Simulation summary

ordered SrTe$_{0.2}$Se$_{0.8}$ [I4/mmm, tetragonal], at 1 GPa by HSE06 (remark: without LO-TO splitting) => maximum zone-center phonon frequency (no LO-TO splitting) 183 cm^-1
La$_4$Rh$_4$AgAu [C2/m, monoclinic] by PBEsol => V/N 22.5 Å³ per atom
Ga$_4$TeS$_3$H$_4$ [P1, triclinic] by rMS-RPBEl => computed band gap E$_g$ 1.71 eV
TiIrAgGa [F$\bar{4}$3m, cubic] by LDA => V/N 14.7 Å³ per atom
CdGa2Se4 [P-42m], on the lattice of MgGa2Se4 by WC => computed band gap E$_g$ 1.03 eV [lab value: unstrained CdGa2Se4 (I-4): band gap = 2.47 eV (powder, 295 K, diffuse reflectance)]
SrClBr [R$\bar{3}$m, rhombohedral] by optB88-vdW => lowest optical-branch frequency at the BZ center (negative for an imaginary mode) 59.62 cm^-1
KInCl$_4$ [I$\bar{4}$, tetragonal] by PBEsol => lowest optical-branch frequency at the BZ center (negative for an imaginary mode) -43.54 cm^-1, ⟨ε$_∞$⟩ 2.622, zero-frequency electronic refractive index (directional average) 1.619, extraordinary minus ordinary refractive index -0.014
ZrPt$_3$S$_4$Se$_4$ [P3m1, trigonal] by HSE06+D3(BJ) => electron effective mass m* 0.42 m_0
MgO$_2$ [Cmcm, orthorhombic] by r2SCAN => lowest optical-branch frequency at the BZ center (negative for an imaginary mode) -150.2 cm^-1
ordered In$_{0.6}$Ga$_{0.4}$As [Imm2, orthorhombic] by HISS => V/N 25.6 Å³ per atom
TlMgScCl6 [P312] by r2SCAN => ρ$_{calc}$ 3.112 g cm⁻³, average distance from each atom to its closest neighbor 2.578 angstrom, unit-cell parameter a 6.512 angstrom, lattice parameter c 7.067 angstrom, mean bond length between the Sc site and its 6 nearest neighbours 2.497 angstrom
HfSSe [P6$_3$mc, hexagonal] by HSE06+D3(BJ) => computed E$_g$ (direct) 2.356 eV
Cd$_4$HgSeTe$_4$ [I$\bar{4}$m2, tetragonal] by HSE06 => V/N 34.0 Å³ per atom
RbSrSb [P4/nmm] by PET-OMat-S (machine-learned potential) => Hill-averaged shear modulus G$_H$ 6.92 GPa, isotropic Young's modulus in the Voigt–Reuss–Hill (VRH) scheme 18.05 GPa, second-order elastic constant C$_{11}$ 28.86 GPa, second-order elastic constant C$_{12}$ 4.02 GPa, second-order elastic constant C$_{13}$ 11.41 GPa, second-order elastic constant C$_{33}$ 26.92 GPa
Li5AgCu4 [Cmmm], -2.25% uniaxial strain along [100], other dimensions held by r2SCAN => average distance from each atom to its closest neighbor 2.554 angstrom, d$_{min}$(Cu–first shell) 2.467 angstrom, maximum first-shell bond length around copper 2.638 angstrom
ZrNbMoCu [F$\bar{4}$3m, cubic] by PBEsol => bulk modulus B 174 GPa